DFT results

Experiment gives NaInTe2 (I4/mcm) a volume of 31.53 Å³/atom (diffraction). Within PET-OMat-S (machine-learned potential), NaInTe2 in I4/mcm is found to have an average volume per atom of 32.3 Å³/atom.